Computed values

| formula | symmetry | system | method | volume [Å³/atom] | experimental value |
|---|---|---|---|---|---|
| tetragonal Na2BaPbS4 | I-42m, no. 121 | - | r²SCAN+rVV10 | 26.7 | - |
| cubic BaLu2O4 | Fd-3m, no. 227 | - | DFT-LDA | 16.0 | - |
| rhombohedral Pt6Tl4B | R-3m, no. 166 | - | r²SCAN | 19.2 | - |
| byströmite (MgSb2O6) | - | - | r²SCAN | 11.2 | volume 10.97 Å³/atom (diffraction) |
| MnP-type FeP | Pnma | no spin | r²SCAN | 11.1 | FeP (Pnma): volume 11.80 Å³/atom (diffraction) |
| rhombohedral Mg3Ga2S6 | R3, no. 146 | - | r²SCAN+rVV10 | 22.7 | - |
| monoclinic Na5C2H3Cl5 | P2/m, no. 10 | ISPIN = 1 | r²SCAN | 17.3 | - |
| alpha-GeSe | Pnma, no. 62 | - | r²SCAN+D4 | 23.9 | volume 22.57 Å³/atom (diffraction) |
| rhombohedral RbLiTl2O4 | R3m, no. 160 | - | r²SCAN | 14.9 | - |
| tetragonal BaRh3AlP2 | P4/nmm, no. 129 | - | r²SCAN | 18.1 | - |
| orthorhombic LaTh2Se4 | Cmmm, no. 65 | - | r²SCAN | 29.6 | - |
| orthorhombic Ba2ScGaO5 | Imma, no. 74 | - | GGA-PBEsol | 15.0 | - |
| monoclinic K3AlO3 | C2/m, no. 12 | - | r²SCAN | 17.2 | - |
| monoclinic Rh4P3Te5 | Pm, no. 6 | - | r²SCAN | 20.4 | - |
| hexagonal La2TbAl6 | P6/mmm, no. 191 | - | r²SCAN | 23.3 | - |
| cubic Be4P6N12S | I-43m, no. 217 | - | r²SCAN | 10.3 | - |